AgCoCl₃ (space group R32)
functional: r2SCAN+rVV10
average volume per atom: 20.6 Å³/atom

BaPbMgF₆ (space group I4mm)
functional: DFT-r2SCAN
average volume per atom: 14.3 Å³/atom

chromium(III) vanadate (space group Cc)
functional: r2SCAN+U+rVV10
average volume per atom: 9.9 Å³/atom
expt.: CrVO4 (Cmcm): volume = 11.38 Å³/atom (diffraction)

Li2ZrS3 (space group C2/c)
functional: DFT-PBE
average volume per atom: 17.9 Å³/atom